- Ta3N5 in No. 44, ε_biax = +3% in the (001) plane, all other strains zero: GGA-PBEsol calculated band gap 1.26 eV
- CdPSe3 in No. 148, ε_biax = +2% in the (0001) plane, all other strains zero: HSE06@PBE calculated band gap 1.83 eV; vs measured: unstrained CdPSe3 (rhombohedral, R-3): band gap 2.28 eV
- Ba2ZrTiO6 in P4mm: GGA-PBEsol calculated band gap 2.41 eV; vs measured: Ba2ZrTiO6 (alloy, Pm-3m): band gap 3.3 eV (diffuse reflectance)
- SiC in No. 194: vdW-DF2 calculated band gap 1.08 eV; vs measured: SiC (6H, P63mc): band gap 3.0 eV (300 K)
- hexagonal ZnS: PBEsol+D3(BJ) calculated band gap 2.54 eV; vs measured: band gap 3.91 eV (2H, 2 K, gap at Gamma)
- CsKMoF6 in No. 216, uniaxially strained by +2.4% along [111]: r²SCAN calculated band gap 0.00 eV
- ZrV5CN5 in No. 156, ε_biax = +2% in the (0001) plane, all other strains zero: revTPSS calculated band gap 0.00 eV
- CrFe4 in No. 12: LDA calculated band gap 0.00 eV
- CdSn3O4, sheet: GGA-PBEsol calculated band gap 1.75 eV
- SnGe2Te3 in No. 8: GGA-PBE calculated band gap 0.34 eV
- Y3CCl5 in No. 189: GGA-PBE calculated band gap 1.06 eV
- CaBaHfZrO6 in Pm, +1% uniaxial strain along [100]: HSE06@PBE calculated band gap 5.41 eV
- rhombohedral Bi2Se3 in R-3m: PBEsol+D3 (remark: doubtful: the gap is so narrow that the bands may be crossed or inverted) calculated band gap 0.08 eV; vs measured: band gap 0.3 eV (rhombohedral, single crystal)
- Cu2InAlSe4 in No. 82: r2SCAN+D3(BJ) calculated band gap 0.71 eV
- ordered In0.2Sc0.8N in No. 87: GGA-PBEsol calculated band gap 0.92 eV
- t-HfO2: GW (G0W0@PBE) calculated band gap 6.34 eV; vs measured: HfO2 (phase not stated): band gap 5.55 eV
- WSe3 in P4/nmm: GGA-PBE calculated band gap 0.00 eV
- Pb4C3Ge in P-4m2: LDA calculated band gap 0.00 eV
- LiGaNCl in R3m: HSE06@PBE calculated band gap 3.65 eV
- TiSTe in P-3m1: optB88-vdW (remark: doubtful: so small a gap may close between the k-points) calculated band gap 0.08 eV
- Zn3HgSeSTe2 in No. 156: PBE0 calculated band gap 0.88 eV
- antifluorite Li2O, ε_biax = +3.6% in the (110) plane, all other strains zero: GGA-PBEsol calculated band gap 4.65 eV; vs measured: unstrained Li2O (Fm-3m): band gap 8.0 eV
- CuPt-ordered InGaAs2 in R3m: RPBE calculated band gap 0.00 eV; vs measured: Ga0.5In0.5As (alloy): band gap 0.8 eV (polycrystal, 100 K, direct, n = 5e16 to 2.5e18 cm-3, photoconductivity)
- CdF2, sheet: HSE06 calculated band gap 5.90 eV
- BaMnPSb in I4/mmm: revPBE calculated band gap 0.00 eV
- MgZnPI, sheet: PW91 calculated band gap 0.99 eV
- Fe2Co3Pt3 in P-4m2, -2.4% uniaxial strain along [001]: GGA-PBE calculated band gap 0.00 eV
- ordered Ge0.25Si0.75O2 in No. 143: r²SCAN calculated band gap 5.45 eV
- ordered Sn0.25Si0.25Ge0.5 in No. 156, uniaxially strained by +1.2% along [1-100]: LDA calculated band gap 0.00 eV
- HfTa2NbC4 in No. 8, ε_biax = -2.25% in the (001) plane, all other strains zero: GGA-PBEsol calculated band gap 0.00 eV
- alpha-V2O5 in No. 59, -0.5% (100) biaxial strain: PBE0 calculated band gap 4.07 eV; vs measured: unstrained V2O5 (Pmmn): band gap 2.17 eV
- WVS2Te2 in No. 156, +4.5% (0001) biaxial strain: HSE03 calculated band gap 0.00 eV